SevenNet-l3i5 (machine-learned potential) run on ZrRu2 in P63/mmc, at 4.5 GPa finished: volume = 16.4 Å³ per atom; vs expt.: ZrRu2 (P63/mmc) at ambient pressure: volume 16.23 Å³/atom (diffraction)
PBE run on epsilon-NbN in P63/mmc, started as P63/mmc (form 1) finished: volume = 10.8 Å³ per atom; vs expt.: NbN (Fm-3m): volume 10.52 Å³/atom (diffraction)